Computed values

Within GGA-PBEsol, B2 MgLu (space group Pm-3m) is found to have a K<sub>0</sub> of 47 GPa.

zinc-blende aluminum phosphide was studied in SevenNet-l3i5 (machine-learned potential), where its theoretical Vickers hardness (H<sub>v</sub>, empirical model) equals 6.271 GPa, its longitudinal sound speed in the polycrystalline material equals 7.819 km/s, its isotropic aggregate V<sub>S</sub> equals 4.237 km/s and its Debye temperature derived from elastic moduli equals 511.8 K. In the lab, it shows a Knoop hardness of 500 kgf/mm² (zincblende, 300 K) and a Debye temperature of 687 K (300 K).

L12 Pt3Ga (space group Pm-3m) (+1.5% uniaxial strain along [001]) was studied in MACE-MPA-0 (machine-learned potential), where its strain-induced change in total energy equals 1.255 meV/atom and its tension-positive uniaxial stress equals 1.774 GPa.

Within GGA-PBEsol, rhombohedral AlInPSb (space group R3m, #160) (-1% biaxial strain in the (0001) plane) (remark: without LO-TO splitting) is found to have a highest Γ-point phonon frequency of 413 cm⁻¹.

LaNi2Zn (space group P63/mmc) was studied in GGA-PBEsol, where its calculated band gap E<sub>g</sub> equals 0.0 eV.

Within vdW-DF2, monoclinic IrPt<sub>3</sub>Si<sub>4</sub> (space group Cm, #8) (-1.5% uniaxial strain along [001], other dimensions held) is found to have a density of states within about 0.4 eV of the Fermi energy of 0.225 states/eV per atom.

Within SevenNet-l3i5 (machine-learned potential), rhombohedral AlRuLa<sub>2</sub>O<sub>6</sub> (space group R-3, #148) is found to have a lowest zone-centre optic mode frequency (negative when imaginary) of 54.56 cm⁻¹.

TaNb2N3 (space group Cmcm) (Cmcm order with 56% unlike pairs) was studied in MACE-MPA-0 (machine-learned potential), where its formation enthalpy equals -1.1 eV/atom.

Within r²SCAN, orthorhombic LaMg<sub>2</sub> (space group Cmcm, #63) is found to have a density of states within about 0.4 eV of the Fermi energy of 0.674 states/eV per atom.

trigonal MnCr<sub>2</sub>Li<sub>6</sub>F<sub>18</sub> (space group P-3m1, #164) was studied in PBE+U, where its average volume per atom equals 11 Å3/atom.

Within HSE, a sheet of H3OCl is found to have a calculated smallest direct gap of 7.325 eV.

InGa3B2Sb6 (space group P3m1) was studied in PET-OMAD-S (machine-learned potential), where its K<sub>0</sub> equals 57 GPa.

Within PBE+D3(BJ), monoclinic indium monoselenide is found to have an average volume per atom of 26 Å3/atom.

hcp silver (space group P6<sub>3</sub>/mmc, #194) (+2.4% biaxial strain in the (10-10) plane) was studied in GGA-PBEsol (remark: without LO-TO splitting), where its highest Γ-point phonon frequency equals 159 cm⁻¹.

Within MACE-MPA-0 (machine-learned potential), tetragonal Hf<sub>2</sub>SnPbO<sub>6</sub> (space group P4/mmm, #123) is found to have a K<sub>0</sub> of 171 GPa.

cubic cesium lead bromide (space group Pm-3m, #221) (-2% biaxial strain in the (111) plane) was studied in WC, where its calculated smallest direct gap equals 1.591 eV.

tetragonal Cu<sub>2</sub>AgPd (space group P4/mmm, #123) was studied in GGA-PBE, where its average volume per atom equals 14 Å3/atom.

Within r²SCAN, BaAg2S2 (space group P-3m1) is found to have a formation enthalpy of -1.0 eV/atom.

monoclinic CoLiF<sub>4</sub> (space group P2<sub>1</sub>/c, #14) (-2% uniaxial strain along [100]) was studied in MACE-MPA-0 (machine-learned potential) (remark: not the ground state; without LO-TO splitting), where its highest Γ-point phonon frequency equals 524 cm⁻¹.

orthorhombic MnVZr (space group Imma, #74) (on the lattice of ZrNbMn) was studied in r2SCAN+rVV10 (remark: doubtful), where its net magnetization equals 0.1 μB/atom.

Within r²SCAN, CsCl-type LiHg (space group Pm-3m) (on the lattice of LiIn) is found to have a density of states within about 0.2 eV of the Fermi energy of 0.306 states/eV per atom and an average electron speed at the Fermi level of 11.91 10⁵ m/s.

Within r2SCAN+SOC, trigonal HgPb<sub>2</sub>SeTe<sub>2</sub> (space group P-3m1, #164) (remark: doubtful) is found to have a density of states within about 0.2 eV of the Fermi energy of 0.084 states/eV per atom.

Within HSE03, orthorhombic ordered Zr<sub>0.25</sub>Hf<sub>0.75</sub>O<sub>2</sub> (space group Cmmm, #65) is found to have a calculated band gap E<sub>g</sub> of 5.3 eV.

tetragonal NbAlPb<sub>2</sub>O<sub>6</sub> (space group P4/mmm, #123) (+2% biaxial strain in the (001) plane) was studied in GGA-PBE, where its a equals 4.064 Å, its cell length c equals 7.766 Å, its crystal density equals 8.160 g/cm³, its mean NN distance equals 2.112 Å, its d<sub>min</sub>(Al–first shell) equals 1.911 Å and its longest Al bond length in the first coordination shell equals 2.032 Å.

Within PBE+rVV10L, trigonal ordered Ge<sub>0.375</sub>Si<sub>0.625</sub> (space group P3m1, #156) (-2% biaxial strain in the (0001) plane) is found to have a strain-induced change in total energy of 11.37 meV/atom and an average in-plane stress (tensile positive) of -4.315 GPa.

orthorhombic Co<sub>2</sub>Fe<sub>3</sub>Ti (space group Cmmm, #65) (-3% biaxial strain in the (010) plane) was studied in GGA-PBE (remark: doubtful), where its a equals 3.884 Å, its unit-cell parameter b equals 12.45 Å, its cell length c equals 2.862 Å, its crystal density equals 7.997 g/cm³, its mean NN distance equals 2.413 Å and its d<sub>min</sub>(Co–first shell) equals 2.413 Å.

Within GGA-PBEsol, rhombohedral ordered In<sub>0.5</sub>Al<sub>0.5</sub>Bi (space group R-3m, #166) is found to have a lowest zone-centre optic mode frequency (negative when imaginary) of 55.19 cm⁻¹.

hexagonal close-packed technetium was studied in GGA-PBE, where its average volume per atom equals 14 Å3/atom. As measured, it has a volume of 14.30 Å³/atom (diffraction).

monoclinic GaInO<sub>3</sub> (space group Cm, #8) (+1.6% uniaxial strain along [001], other dimensions held) was studied in GGA-PBE (remark: doubtful), where its reciprocal of the direction-averaged inverse hole effective mass equals 2.250 mₑ.

A nanosheet of ordered W<sub>0.5</sub>Mo<sub>0.5</sub>S<sub>2</sub> (on the lattice of WMoSe4) was studied in GGA-PBE, where its EA equals 4.8 eV.

trigonal SnCuCeH (space group P-3m1, #164) was studied in SevenNet-l3i5+D3(BJ) (machine-learned potential), where its formation enthalpy equals -0.5 eV/atom.

trigonal Sr<sub>2</sub>BaO<sub>3</sub> (space group P-3m1, #164) (-2% uniaxial strain along [0001]) was studied in GGA-PBEsol, where its average volume per atom equals 18 Å3/atom.